Computed values

When Ga2Se5 (I4/m) is calculated with PET-MAD-S 1.6+D3(BJ) (machine-learned potential), the lowest zone-centre optic mode frequency (negative when imaginary) is 74.37 cm-1, the mean κ<sub>lat</sub> (T = 300 K) is 3.256 W m-1 K-1, the 300 K lattice thermal conductivity (LTC) transverse to the c axis is 2.690 W m-1 K-1, the c-axis lattice thermal conductivity at room temperature is 4.388 W m-1 K-1 and the average lattice thermal conductivity of the isotopically pure crystal at room temperature is 3.307 W m-1 K-1.
When intermetallic MgScTa (No. 107) is calculated with LAK, the cell volume per atom is 22 A^3/atom.
We ran MACE-MPA-0 (machine-learned potential) on intermetallic Ti<sub>5</sub>Pb (No. 65) and found that its lowest zone-centre optic mode frequency (negative when imaginary) is 94.99 cm-1.
We ran PBEsol on Al<sub>2</sub>CS (No. 122) and found that its directionally averaged long-wavelength refractive index is 2.587.
We ran PBEsol on intermetallic Ag<sub>7</sub>Sn (No. 225) (ε<sub>biax</sub> = +1% in the (111) plane) and found that its lowest zone-centre optic mode frequency (negative when imaginary) is 62.98 cm-1.
When Al<sub>3</sub>InB<sub>2</sub>P<sub>6</sub> (No. 156) is calculated with PBEsol, the Hill shear modulus is 45.56 GPa, the VRH Young's modulus is 117.3 GPa, the elastic modulus C<sub>11</sub> is 141.3 GPa, the elastic modulus C<sub>12</sub> is 60.23 GPa, the elastic modulus C<sub>13</sub> is 49.75 GPa and the elastic modulus C<sub>33</sub> is 245.3 GPa.
When NiAs-type scandium monotelluride ([11-20] axis strained uniaxially by -1.5%) is calculated with PET-MAD-S 1.6 (machine-learned potential), the strain energy E<sub>s</sub> is 1.047 meV/atom and the σ<sub>uniaxial</sub> (tensile > 0) is -0.878 GPa.
When Mg5AsP7 (Cm) is calculated with PBEsol, the calculated energy gap is 0.3 eV.
When intermetallic Mg<sub>3</sub>ZrTi<sub>2</sub>Pd<sub>6</sub> (No. 71) is calculated with HISS, the density of states within about 0.4 eV of the Fermi energy is 0.540 states/eV per atom.
When Ta2Ru (P4/mmm) is calculated with r2SCAN, the crystal density is 15.57 g cm⁻³, the mean nearest-neighbour distance is 2.762 angstrom, the lattice constant a is 3.193 angstrom, the unit cell dimension c is 9.684 angstrom and the minimum distance from Ru to any other atom is 2.727 angstrom.
When Y2CoNiB2N2 (P-4m2) is calculated with WC, the calculated energy gap is 0.0 eV.
When Al2BP2As (I-4m2) is calculated with r2SCAN, the hole effective mass (harmonic mean over directions) is 0.303 m₀.
When Al<sub>4</sub>Se<sub>5</sub>S (No. 1) is calculated with HSE06, the cell volume per atom is 25 A^3/atom.
We ran LDA on intermetallic TiIrCu<sub>2</sub> (No. 123) and found that its calculated energy gap is 0.0 eV.
When intermetallic Mg<sub>6</sub>ZnSn (No. 38) is calculated with r2SCAN, the room-temperature resistivity is 17 μΩ cm.
We ran rVV10 on NbWTe4 (P2/m) and found that its ⟨d⟩ from the Te site to its 3 NNs is 2.808 angstrom.
We ran r2SCAN on the zirconium molybdenum tungsten silicide Zr<sub>3</sub>MoW<sub>2</sub>Si<sub>3</sub> (No. 38) and found that its cell volume per atom is 17 A^3/atom.
We ran r2SCAN on AgCuCdGeS4 (I-4) and found that its calculated energy gap is 0.7 eV.
We ran PET-OMAD-S+D3(BJ) (machine-learned potential) on NiAs-type barium monoxide and found that its lowest zone-centre optic mode frequency (negative when imaginary) is 86.40 cm-1, its mean κ<sub>lat</sub> (T = 300 K) is 5.364 W m-1 K-1, its 300 K lattice thermal conductivity (LTC) transverse to the c axis is 4.727 W m-1 K-1, its c-axis lattice thermal conductivity at room temperature is 6.636 W m-1 K-1 and its average lattice thermal conductivity of the isotopically pure crystal at room temperature is 5.378 W m-1 K-1. As measured, BaO (Fm-3m) has a thermal conductivity of 2.3 W/(m K) (300 K) and a thermal conductivity of 3 W/(m K) (ceramic, 298 K).
When MgBeSi2As4 (I-4) is calculated with r2SCAN, the hole effective mass (harmonic mean over directions) is 0.270 m₀, the Hill shear modulus is 43.73 GPa, the VRH Young's modulus is 109.6 GPa, the highest Gamma-point phonon wavenumber of the calculated cell is 476.9 cm-1, the MgSiAs<sub>2</sub>–BeSiAs<sub>2</sub> mixing energy (I-42d endmembers as reference) is 46.00 meV/atom and the Poisson's ratio from the Hill-averaged bulk and shear moduli is 0.254.
When the calcium mercury fluoride CaHgF<sub>4</sub> (No. 123) is calculated with BLYP, the cell volume per atom is 15 A^3/atom.
We ran vdW-DF-C09 on the tin vanadium sulfide SnVS<sub>4</sub> (No. 10) and found that its calculated energy gap is 0.0 eV.
We ran r2SCAN on AlScB<sub>2</sub>N<sub>4</sub> (No. 6) and found that its crystal density is 3.507 g cm⁻³, its mean nearest-neighbour distance is 1.680 angstrom, its lattice constant a is 4.557 angstrom, its b lattice parameter is 2.923 angstrom, its unit cell dimension c is 5.318 angstrom and its conventional unit-cell parameter β is 90.52 degrees.
We ran PET-OMAD-S (machine-learned potential) on Zn<sub>3</sub>Hg<sub>2</sub>S<sub>2</sub>Te<sub>3</sub> (No. 160) and found that its ΔE<sub>f</sub> is -0.3 eV atom⁻¹.
When nickel ditelluride (NiTe<sub>2</sub>) (No. 205) is calculated with r2SCAN, the ΔE<sub>f</sub> is -0.2 eV atom⁻¹. As measured, NiTe2 (P-3m1) has a formation enthalpy of -21 kcal/mol (298 K).
When CaMg5P4 (P-3m1) (+2.4% biaxial strain in the (0001) plane, other dimensions held) is calculated with r2SCAN, the mean nearest-neighbour distance is 2.668 angstrom, the smallest first-neighbour distance of calcium is 3.050 angstrom and the longest center-to-vertex distance in the Ca coordination polyhedron is 3.050 angstrom.
We ran OFR2 on Al3BP3Sb (P3m1) and found that its density of states within about 0.2 eV of the Fermi energy is 0.145 states/eV per atom.
When CsKPdGe2 (P-6m2) is calculated with B3LYP, the lowest zone-centre optic mode frequency (negative when imaginary) is 18.29 cm-1.
We ran r2SCAN on SrAgZn (Imm2) and found that its room-temperature resistivity is 26 μΩ cm.
We ran r2SCAN+rVV10 on ZnSr<sub>2</sub>O<sub>2</sub>Cl<sub>2</sub> (No. 139) and found that its cell volume per atom is 18 A^3/atom.
When ScYNaKSe<sub>4</sub> (No. 10) is calculated with SOGGA (remark: doubtful), the conduction-band effective mass is 0.65 m₀.
When ScZnIn2 (P4/mmm) is calculated with PBEsol (remark: without LO-TO splitting), the highest-frequency Γ mode without LO–TO splitting is 235 cm-1.